First-principles data

compound & space group & system & theory & remark & result & measured \\
\hline
Lu (lutecium) & P63/mmc & - & PBEsol & doubtful & density of electronic states g(E) within roughly 0.2 eV on either side of the Fermi level 1.629 states/eV per atom & - \\
2H-silver gallate & P63/mmc & - & WC & - & V/N 12.1 Å^3/atom & AgGaO2 (Pna21): volume 13.59 Å³/atom (293 K, diffraction) \\
TaWCo6 & P-6m2 & - & PBE & - & density of electronic states g(E) within roughly 0.2 eV on either side of the Fermi level 1.019 states/eV per atom & - \\
rock-salt NaF & Fm-3m & -0.5% biaxial strain in the (001) plane & PBEsol & - & lowest optical-branch frequency at the BZ center (negative for an imaginary mode) 237.0 cm⁻¹ & - \\
Ti2RuAl & P4/mmm & - & PBEsol & without LO-TO splitting & highest Γ-point phonon frequency 320 cm⁻¹ & - \\
TiMo & Pm-3m & - & r2SCAN & - & density of electronic states g(E) within roughly 0.2 eV on either side of the Fermi level 1.643 states/eV per atom; mean carrier speed at the Fermi energy 4.413 10⁵ m/s; isotropically averaged Drude plasma energy 8.741 eV; product of resistivity and electron mean free path, averaged over directions 3.640 10⁻¹⁶ Ω m² & - \\
rhombohedral tetraaluminium tricarbide & - & - & PBEsol & - & θ_D^el 904.8 K & - \\
RuPtAgGa & F-43m & lattice parameters set to RuPtAgAl values & r2SCAN & - & electron-phonon resistivity at 300 K 19.4 micro-ohm cm & - \\